beta-AlNi was studied in r2SCAN0, where its G (polycrystalline average) equals 98.0 GPa, its aggregate Young's modulus equals 250 GPa, its polycrystalline Poisson's ratio ν equals 0.274, its C11 equals 273 GPa, its C12 equals 140 GPa and its C13 equals 140 GPa. In experiments on it, the shear modulus is 70 GPa (single crystal, aggregate average of measured single-crystal constants), the Young's modulus is 188 GPa, the Poisson's ratio is 0.313 (polycrystal, 295 K), the C11 is 211.5 GPa (single crystal) and the C12 is 135.4 GPa (single crystal).
Be4H2O9Si2 (space group Cmc21) was studied in r2SCAN+rVV10, where its heat of formation equals -2.71 eV per atom.